Computed values

When lutetium on the tantalum site in wolframite-type O4ScTa in P2/c (12.5% Lu) is calculated with WC, the total spin moment per cell is 2 Bohr magnetons and the max. atomic spin moment ms is 0.577 Bohr magnetons.
We ran HISS on the orthorhombic AgCuF3(100) surface in Pnma (11.1 Å film) and found that its max. atomic spin moment ms is 0.871 Bohr magnetons.
We ran r2SCAN on L21 GaHfNi2 and found that its density of states within about 0.2 eV of the Fermi energy is 0.661 states/eV per atom and its average band velocity magnitude at EF is 3.730 10⁵ m/s.
We ran HISS on the (100) surface of Sr3SiCl2 in Immm (12.2 Å film) and found that its calculated band-gap energy is 0.7 eV.
We ran SOGGA on Heusler TiCo2Al in Fm-3m and found that its density of states within about 0.4 eV of the Fermi energy is 0.580 states/eV per atom, its spin polarisation near the Fermi level is 36.82 % and its max. atomic spin moment ms is 0.557 Bohr magnetons. When TiCo2Al (Fm-3m) is measured, the ordered moment is 0.35 μB (for Co).
When CSi3 in Pmmn is calculated with r2SCAN+rVV10, the calculated band-gap energy is 0.0 eV.
We ran HSE06 on a neutral Y-on-Sc antisite (site 1 of 3) in Y2Sc3InN6 in C2 (36-atom cell, from the pure elements) (remark: doubtful: it includes the strain energy of another functional's geometry) and found that its formation energy E_f is 0.5 eV.
We ran MACE-MPA-0 (machine-learned potential) on the monoclinic Ag2O6TeZn2(010) surface in C2/m (9.2 Å film) and found that its surface energy per unit area is 0.5 J m⁻².